Computed values

rev-vdW-DF2 run on ordered CsSn₀.₅Ge₀.₅F₃ in Pm finished: heat of formation = -2.59 eV atom⁻¹
r²SCAN run on SrRhCu₄ in Cmmm finished: heat of formation = -0.14 eV atom⁻¹
GGA-PBE run on CaLaMn₂Ge₂ in P4mm finished: magnetization M = 0.00 μ_B/atom
r²SCAN run on La₅CuCd₄ in P4/mmm finished: average volume per atom = 29.0 A^3/atom
HSE06 run on Li₄CoO₂F₃ in R3̄m finished: calculated energy gap = 4.56 eV
r²SCAN run on RbNaCrO₄ in P3 finished: magnetization M = 0.00 μ_B/atom
r²SCAN run on NaSiBO₄ in I4̄, spin polarization neglected finished: density = 2.79 g/cm^3, cohesive energy = 6.05 eV atom⁻¹
HSEsol run on CsSrSb in P4/nmm finished: heat of formation = -0.92 eV atom⁻¹
HSE06 run on BaAg₂SiS₄ in I222 finished: calculated energy gap = 1.97 eV; vs experiment: BaAg2SiS4 (I-42m): band gap 2.32 eV (powder, diffuse reflectance)
r²SCAN0 run on B1 lithium chloride finished: calculated energy gap = 9.12 eV; vs experiment: band gap 9.3 eV (NaCl structure)
r²SCAN+rVV10 run on K₄Li₂Cd₂S₅ in I4̄m2 finished: density = 3.00 g/cm^3, E_hull (compound itself excluded from the hull) = 54 meV/atom, cohesive energy = 3.13 eV atom⁻¹
r²SCAN run on Mn₂Co₂PdSb in P3̄m1 finished: average volume per atom = 14.1 A^3/atom